Simulation summary

AlAgGeO4 (space group I-4, No. 82), under biaxial strain of +2.4% in the (001) plane | r²SCAN | lattice strain Δd/d_0 of the (001) planes -3.365 %
Ti3Pt2NiSi3 (titanium platinum nickel silicide) (space group Imm2, No. 44) | PET-OMat-S (machine-learned potential) | Voigt–Reuss–Hill shear modulus 77.26 GPa | isotropic Young's modulus in the Voigt–Reuss–Hill (VRH) scheme 199.4 GPa | Poisson's ratio (Hill) 0.291 | polycrystalline longitudinal sound velocity 5.832 km/s | transverse sound velocity v_t of the polycrystalline aggregate 3.169 km/s | Θ_D (elastic) 415.7 K
Co-Pt-Au-Cu compound Co2Pt4AuCu (space group P4mm, No. 99) | PBEsol+DMFT | largest screened d-shell local moment in the paramagnetic phase 1.458 Bohr magnetons | largest instantaneous d-electron local moment 1.845 Bohr magnetons | m*/m_band 2.775
TiNi6Ge (titanium nickel germanide) (space group P4/mmm, No. 123) | PET-OMat-S (machine-learned potential) | average volume per atom 11.5 Å3/atom
B3N2As (space group R32, No. 155), under biaxial strain of -0.75% in the (0001) plane | r²SCAN+rVV10 | calculated E_g^dir 1.892 eV
UCdO4 (space group R-3m) | revTPSS | direction-averaged hole mass m_h (harmonic mean) 1.357 m0
corundum-type In2O3 | M06-SX | calculated energy band gap 3.07 eV [experiment: band gap 3.0 eV (corundum type, approximate)]
AgCd2AlS4 (silver cadmium aluminum sulfide) (space group Ama2, No. 40) | r²SCAN | direction-averaged hole mass m_h (harmonic mean) 0.507 m0 | relative energy vs. I-42m ordering 66.74 meV/atom
Ru-Co-Pt-Ni compound Ru3CoPtNi (space group P4mm, No. 99) | WC | DOS within ~0.2 eV of E_F 1.343 states/eV per atom | electron spin polarization in an energy window around E_F -3.42 % | largest atomic spin magnetic moment 0.905 Bohr magnetons
Ag2SbAlTe4 (space group C2, No. 5) | PBEsol (remark: doubtful: it relaxed to a cell whose proportions differ from the given one's by over 8%) | heat of formation -0.08 eV per atom
CuLaSbS (space group R-3m, No. 166) | PBEsol | DOS within ~0.2 eV of E_F 0.412 states/eV per atom
TaNbVWTe8 (space group Cm), +3% biaxial strain in the (100) plane | rVV10 | average volume per atom 28.2 Å3/atom
BiOI, sheet, +1.5% biaxial strain in its plane | LDA | direction-averaged hole mass m_h (harmonic mean) 0.490 m0 | E_strained − E_unstrained 4.309 meV/atom | average in-plane stress (tensile positive) 1.792 N/m
Ga6PSb5 (space group Pmmm, No. 47), using the In6PSb5 cell parameters | WC | calculated energy band gap 0.00 eV
Ti3Te4 (titanium telluride) (space group R-3, No. 148) | r²SCAN | elastic constant C44 5.76 GPa | Poisson's ratio (Hill) 0.377 | polycrystalline longitudinal sound velocity 2.825 km/s | transverse sound velocity v_t of the polycrystalline aggregate 1.257 km/s | Θ_D (elastic) 137.8 K
KZnInCl6 (space group P312) | PBEsol | compression modulus 20 GPa
BaWAs3 (barium tungsten arsenide) (space group C2/m, No. 12) | r²SCAN | calculated energy band gap 0.00 eV
Li4CrFe3O8 (lithium chromium iron oxide) (space group P2/m, No. 10), under biaxial strain of -2.4% in the (001) plane | PBEsol (remark: doubtful) | E_strained − E_unstrained 11.63 meV/atom | mean in-plane stress (negative in compression) -9.099 GPa
TiCr2AlC2 (titanium chromium aluminum carbide) (space group P6_3/mmc, No. 194), uniaxial strain ε = -1% along [0001] | PBEsol | mean transverse strain ε_trans 0.329 %
C8H8I4 (space group P2_1/c, No. 14), using the C8H8Br4 cell parameters | rVV10 | direction-averaged hole mass m_h (harmonic mean) 0.984 m0
TlGaO2 (thallium gallium oxide) (space group Ima2, No. 46) | MACE-MPA-0 (machine-learned potential) (remark: without LO-TO splitting) | highest optical phonon frequency at Γ 698 1/cm
ordered GaSb0.5As0.5 (space group Pmn2_1, No. 31) | PBEsol | average volume per atom 25.5 Å3/atom
Zr2TiMg3 (space group P4/mmm) | SevenNet-l3i5 (machine-learned potential) (remark: doubtful: it relaxed to a cell whose proportions differ from the given one's by over 8%) | heat of formation 0.13 eV per atom
UPSe (space group P4/nmm, No. 129) | HSE06 | magnetic moment per atom 0.73 Bohr magnetons per atom [experiment: UPSe (I4/mmm): saturation moment per atom 0.3433 μB (5 K, spontaneous moment from easy-axis magnetisation)]
Zr2CoNiPb2 (space group P-4m2) | MACE-MPA-0 (machine-learned potential) (remark: without LO-TO splitting) | highest optical phonon frequency at Γ 218 1/cm
Sr-Mg-In-Ga compound Sr3Mg3In2Ga (space group P-62m, No. 189) | r²SCAN+SOC | calculated energy band gap 0.00 eV
La2ZrO2 (space group I4/mmm) | PBEsol | DOS within ~0.2 eV of E_F 1.562 states/eV per atom
Ir-Sn compound IrSn2 (space group Fm-3m, No. 225), under biaxial strain of +1.5% in the (110) plane | r²SCAN | DOS within ~0.2 eV of E_F 0.407 states/eV per atom | ⟨v_F⟩ 7.743 10⁵ m/s | E_strained − E_unstrained 3.665 meV/atom | mean in-plane stress (negative in compression) 2.100 GPa
ZrYSbO6 (space group P-31m, No. 162) | rSCAN (remark: doubtful: it includes the strain energy of another functional's geometry) | heat of formation -2.98 eV per atom
Mg-La-Ni-Pd compound Mg3La3NiPd2 (space group P-62m, No. 189) | optB88-vdW | DOS within ~0.2 eV of E_F 0.728 states/eV per atom
YMn2P2 (space group I4/mmm) | r²SCAN (remark: doubtful: it relaxed to a cell whose proportions differ from the given one's by over 8%) | heat of formation -0.93 eV per atom
Pd-Sn compound Pd7Sn3 (space group C2/m, No. 12), under biaxial strain of +1% in the (001) plane | r²SCAN | average volume per atom 16.6 Å3/atom